Simulation summary

orthorhombic mercury thiogallate (#42) / r2SCAN / V/N: 23 A^3/atom [expt.: HgGa2S4 (I-4): volume 22.21 Å³/atom (diffraction)]
cubic zirconium nitride fluoride (#216) / PBEsol (remark: without LO-TO splitting) / highest optical phonon frequency at Γ: 521 cm^-1
monoclinic HfO8Ti3 (#8) / PBEsol / V/N: 12 A^3/atom
tetragonal F4MgRb2 (#139), on the lattice of K2MgF4 / PBEsol / average nearest-neighbor distance: 2.156 Å / mean distance d_avg of the 9 nearest atoms from the Rb site: 2.778 Å
wurtzite magnesium telluride, +2.4% biaxial strain in the (11-20) plane / r²SCAN+rVV10 / V/N: 34 A^3/atom [expt.: unstrained MgTe (P63mc): volume 32.42 Å³/atom (diffraction)]
V4Ni4SnSi3 (P-43m) / r2SCAN (remark: doubtful: it includes the strain energy of another functional's geometry) / E_f: -0.3 eV atom⁻¹
rhombohedral AlGa3In3P7 (#160) / PET-MAD-S 1.6+D3(BJ) (machine-learned potential) (remark: without LO-TO splitting) / highest optical phonon frequency at Γ: 456 cm^-1
cubic LaAlO3 (Pm-3m), -2% biaxial strain in the (111) plane / PBEsol (remark: doubtful) / directionally averaged hole effective mass (harmonic mean): 0.844 m_e
tetragonal Ba2O9SrTi3 (#123), +1% uniaxial strain along [001], other dimensions held / HSE06 / calculated minimum direct band gap: 3.308 eV
HfGeO4 (P21/c) / PBE / calculated density: 7.798 g/cc / average nearest-neighbor distance: 1.943 Å / lattice parameter along the a axis: 5.560 Å / b-axis lattice constant: 4.683 Å / lattice parameter c: 5.555 Å / lattice parameter β (conventional cell): 111.9 deg
WMo2 (P-3m1) / optB88-vdW / min. optical phonon freq. at Γ (imag. as negative): 170.8 cm^-1
trigonal tellurium (#152) / r²SCAN+D3(BJ) / min. optical phonon freq. at Γ (imag. as negative): 88.26 cm^-1
orthorhombic Ca2O3Zn (#71), +3.6% biaxial strain in the (001) plane, other dimensions held / HSE06@PBE / calculated minimum direct band gap: 3.755 eV
Si3GeSn2 (Imm2), -2% biaxial strain in the (001) plane / r2SCAN / lattice parameter along the a axis: 4.018 Å / b-axis lattice constant: 4.046 Å / lattice parameter c: 17.97 Å / calculated density: 4.483 g/cc / average nearest-neighbor distance: 2.459 Å / shortest Sn nearest-neighbour distance: 2.554 Å
BaZrO2Se (P4/mmm) / MACE-MPA-0 (machine-learned potential) / G_Hill: 49.27 GPa / E_VRH: 125.0 GPa / elastic modulus C11: 193.1 GPa / elastic modulus C12: 97.11 GPa / elastic modulus C13: 29.78 GPa / elastic modulus C33: 141.7 GPa
B20 GeRu, -1.5% biaxial strain in the (001) plane / MACE-MPA-0+D3(BJ) (machine-learned potential) / V/N: 14 A^3/atom
monoclinic N2NbTa (#6), +2% biaxial strain in the (001) plane / r2SCAN / near-Fermi-level density of states (DOS, window half-width ≈ 0.4 eV): 0.065 states/eV per atom
cubic terbium nitride (#225) / WC / calculated energy band gap: 0.0 eV
monoclinic hafnium titanate (#7), -1% biaxial strain in the (001) plane / PBE / conduction-band effective mass: 1.89 m_e
trigonal CoIrRu (#156) / PBEsol / near-Fermi-level density of states (DOS, window half-width ≈ 0.4 eV): 1.194 states/eV per atom / maximum atom-resolved spin moment: 1.330 μB
tetragonal Ge4Si3Sn (#115) / GFN1-xTB (tight binding) / calculated energy band gap: 0.3 eV
hexagonal AsCa2H3O6 (#189) / r²SCAN+D3(BJ)-ATM (remark: doubtful) / directionally averaged hole effective mass (harmonic mean): 1.317 m_e
rhombohedral Al2AsBi (#160) / PBE+D3(BJ) / E_f: -0.1 eV atom⁻¹
WMoS2Se2, sheet, +3.2% uniaxial strain along a shortest lattice vector / PET-MAD-S 1.6+D3(BJ) (machine-learned potential) / total energy per atom referenced to zero strain: 11.45 meV per atom / uniaxial stress as force per unit width (positive for tension): 3.651 N/m